L12 YPd3 (Pm-3m) / DFT (r2SCAN) / a 4.100 Å / ρ_calc 9.834 g/cm^3 / mean nearest-neighbour distance 2.899 Å; vs experiment: a = 4.074 Å (AuCu3 I type (L1_2))
C10H22MnN4O16P4 (P-1), at 2.5 GPa / r2SCAN+rVV10 / a 6.995 Å / unit-cell parameter b 8.544 Å / lattice constant c 8.921 Å / ρ_calc 2.188 g/cm^3 / mean nearest-neighbour distance 1.177 Å / minimum distance from P to its nearest neighbors 1.497 Å; vs experiment: C10H22MnN4O16P4 (P-1): a = 7.441, b = 8.566, c = 9.68 Å (single crystal, 153 K, single-crystal X-ray diffraction, on the paper's own axes)